First-principles data

Compound & Space group & Case & lab value & Functional & Result \\
\hline
WS2 & - & sheet & - & PBE & electron affinity 3.76 eV \\
Cd2PCl & - & nanosheet, parallel-stacked bilayer, Cd on top of Cd & - & PBE+D3(BJ) & binding energy of the two layers 0.249 J/m² \\
Hg2CdMgTe4 & Pc, No. 7 & SL with (m, n) = (2, 2) & - & PBEsol & density 6.337 g/cm³; mean distance to the nearest neighbour 2.805 Å; lattice constant a 7.510 Å; lattice constant b 9.191 Å; lattice constant c 7.959 Å; β of the conventional cell 90.00 ° \\
Cd2STe & P3m1, No. 156 & - & - & HSE06 & calculated band gap 0.58 eV \\
MnFeNi2 & I4/mmm & - & - & PET-OMat-S (machine-learned potential) & volume 11.3 Å³ per atom \\
B2 KCl & - & - & KCl (Fm-3m): transverse speed of sound 2.19 km/s (isotropic average), Debye temperature 224 K (273 K, from elastic constants); KCl (rock salt, Fm-3m): longitudinal speed of sound 3.928 km/s (single crystal, 297 K, Hill average of single-crystal elastic constants, resonance) & LDA & longitudinal speed of sound in a polycrystal 4.430 km/s; transverse speed of sound in a polycrystal 2.494 km/s; elastic Debye temperature 286.5 K \\
BaLaSi4 & P6/mmm & - & - & PET-OMAD-S (machine-learned potential) & elastic constant C44 50.52 GPa \\
CoCl2 & - & nanosheet & - & HSE06 & ionization potential 7.96 eV \\